## RuRhCo (I4mm), (110) surface, 9.3 Å film
BEEF-vdW results
computed band-gap energy: 0.0 eV

## SnZr2La (Cmcm, No. 63)
TM results
computed band-gap energy: 0.0 eV

## In2Ag4MgCa (C2/m, No. 12)
PBEsol results
computed band-gap energy: 0.0 eV

## HfGeSe (P4/nmm, No. 129)
r2SCAN results
computed band-gap energy: 0.0 eV

## CoIrZr2 (Cmcm, No. 63)
HSE06 results
computed band-gap energy: 0.0 eV

## SrMgPd4Sn2 (R-3m), (11-20) surface, 9.0 Å film
HSE12s results
computed band-gap energy: 0.0 eV

## La2Mg6Ge3 (10-10) (P-62m, No. 189), 7.1 Å film
TM results
computed band-gap energy: 0.0 eV

## InCuS2 (100) (Pnma, No. 62), 12.8 Å film
HSE06 results
computed band-gap energy: 1.8 eV
expt.: bulk InCuS2 (chalcopyrite, I-42d): band gap 1.5 eV

## Pd2Nb (110) (I4/mmm, No. 139), 7.1 Å film
HSE06 results
computed band-gap energy: 0.0 eV

## HgZnSe2 (Pna21), (100) surface, 7.2 Å film
HSE06 results
computed band-gap energy: 1.9 eV

## ZnNiPdSr (R3m, No. 160)
HSE06 results
computed band-gap energy: 0.0 eV

## β-YbLaS3
HSE06 results
remark: 4f levels left out
computed band-gap energy: 1.6 eV
expt.: YbLaS3 (Pnma): band gap 1.6 eV (diffuse reflectance)